Calculated properties

PET-MAD-S 1.6 (machine-learned potential) gives MgCu3 [Pmmn] a volume of 13.0 Å³ per atom.

MACE-MPA-0 (machine-learned potential) gives V3Co2 [C2/c] a volume of 12.1 Å³ per atom.

SG4 gives Ti3Fe2Pd [P4/mmm] (+3% biaxial strain in the (001) plane) a volume of 13.7 Å³ per atom.

OFR2 gives Hf2CTe [P6_3/mmc] a volume of 17.2 Å³ per atom.

GGA-PBEsol gives MnFe3P4 [Pmm2] a volume of 11.0 Å³ per atom.

Measurements on MgGeO3 (C2/c) find a volume of 10.88 Å³/atom (293 K, diffraction). r2SCAN+D3(BJ) predicts that MgGeO3 [P4mm] has a volume of 11.1 Å³ per atom.

LDA gives CaNiBr6 [R-3] a volume of 24.9 Å³ per atom.

PET-OMat-S (machine-learned potential) predicts that La4Au3Ga [Pmm2] has a volume of 28.0 Å³ per atom.

PET-OMat-S (machine-learned potential) predicts that Pb4Sn3Se2Te5 [R3m] (-1.5% biaxial strain in the (0001) plane) has a volume of 32.4 Å³ per atom.

r²SCAN gives SrY2Cl8 [P4/mmm] a volume of 27.1 Å³ per atom.

MACE-MPA-0 (machine-learned potential) gives Mo3CAs [Cmcm] (+1.5% biaxial strain in the (001) plane) a volume of 13.4 Å³ per atom.

Experiment gives unstrained Cu2CdGeS4 (Pmn21) a volume of 19.85 Å³/atom (diffraction). GGA-PBEsol gives wurtzite-stannite Cu2CdGeS4 (-0.5% biaxial strain in the (010) plane) a volume of 19.3 Å³ per atom.

SevenNet-0 (machine-learned potential) gives YMn3In9 [C2/m] a volume of 22.4 Å³ per atom.

HSE predicts that Mn2Pt10AsP [I4/mmm] (no spin) has a volume of 15.0 Å³ per atom.

GGA-PBEsol gives FeIr3 [Pm-3m] (-1.6% uniaxial strain along [001]) a volume of 13.3 Å³ per atom.

HSE predicts that Sc6Ni2Ga3Sn [I4mm] has a volume of 18.5 Å³ per atom.

In experiments on C30H12O4 (P-1) at ambient pressure, the volume is 9.64 Å³/atom (100 K, diffraction). rVV10 gives C30H12O4 [P-1] (at 6 GPa) a volume of 7.9 Å³ per atom.

GGA-PBEsol predicts that UBC [Cmcm] (+0.8% biaxial strain in the (001) plane) has a volume of 11.6 Å³ per atom.

When unstrained C19Cr2Fe3O19Sb2 (P-1) is measured, the volume is 16.67 Å³/atom (293 K, diffraction). r2SCAN+rVV10 gives C19Cr2Fe3O19Sb2 [P-1] (-3% uniaxial strain along [010]) a volume of 15.0 Å³ per atom.

EAM (force field) predicts that Pt7Co4 [P-1] has a volume of 13.5 Å³ per atom.

GGA-PBEsol predicts that In3GaSn4 [Cmmm] has a volume of 25.2 Å³ per atom.

As measured, ZnTe (F-43m) has a volume of 28.22 Å³/atom (diffraction). optB88-vdW predicts that ZnTe [R3m] has a volume of 29.1 Å³ per atom.

r²SCAN predicts that Co2CuAl4 [I4/mmm] has a volume of 13.3 Å³ per atom.

HSE predicts that Mg5Zr3 [I4/mmm] (-1.5% biaxial strain in the (001) plane) has a volume of 21.7 Å³ per atom.

GGA-PBEsol gives RaMnTeO6 [P312] a volume of 15.0 Å³ per atom.

SevenNet-l3i5 (machine-learned potential) gives Rb2Li2RhO4 [C2/m] a volume of 13.5 Å³ per atom.

SevenNet-l3i5 (machine-learned potential) gives WRe3P6Sb2 [Cm] (remark: doubtful: it relaxed to a cell whose proportions differ from the given one's by over 8%) a volume of 16.2 Å³ per atom.

In the lab, unstrained WC (P-6m2) shows a volume of 10.38 Å³/atom (diffraction). r²SCAN predicts that WC [P4/nmm] (+0.75% biaxial strain in the (100) plane) has a volume of 10.6 Å³ per atom.

r2SCAN-L predicts that Ni2AuZn [I4/mmm] (-1.5% biaxial strain in the (001) plane) has a volume of 13.1 Å³ per atom.

Experiment gives Ta (P-421m) a volume of 18.34 Å³/atom (diffraction). GGA-PBEsol gives hcp Ta [P63/mmc] a volume of 18.1 Å³ per atom.

Experiment gives unstrained WB (I41/amd) a volume of 10.27 Å³/atom (diffraction). r²SCAN gives α-WB [I41/amd] (-0.5% biaxial strain in the (110) plane) a volume of 10.3 Å³ per atom.

rVV10 predicts that HfTi2SnS8 [P3m1] has a volume of 21.7 Å³ per atom.